First-principles data

wurtzite ZnO [P63mc], +1.5% biaxial strain in the (0001) plane; Tersoff (force field); volume per atom: 12 Å^3/atom [measured: unstrained ZnO (P63mc): volume = 11.80 Å³/atom (diffraction)]
M'-YTaO4 [P2/c], -0.5% biaxial strain in the (100) plane; PET-MAD-S 1.6+D3(BJ) (machine-learned potential); volume per atom: 12 Å^3/atom [measured: unstrained YTaO4 (P2/c): volume = 12.21 Å³/atom (diffraction)]
wurtzite CdSe [P63mc]; DFT (PBE); volume per atom: 30 Å^3/atom [measured: volume = 28.05 Å³/atom (diffraction)]
alpha-cristobalite silica, uniaxial strain ε = -2% along [110]; non-SCC DFTB (tight binding); volume per atom: 13 Å^3/atom [measured: unstrained SiO2 (P41212): volume = 14.35 Å³/atom (diffraction)]
Cu$_4$Zn$_4$AsP$_3$ [P$\bar{4}$3m]; PET-OMAD-S (machine-learned potential); volume per atom: 15 Å^3/atom
KNaZn$_2$F$_6$ [Fm$\bar{3}$m], uniaxial strain ε = +3% along [001]; PW91; volume per atom: 14 Å^3/atom
InLiO [P4/mmm], -1.5% biaxial strain in the (001) plane; r2SCAN meta-GGA; volume per atom: 13 Å^3/atom
SnGe5Si2 [P3m1], -0.5% uniaxial strain along [0001]; PET-OMat-S (machine-learned potential); volume per atom: 24 Å^3/atom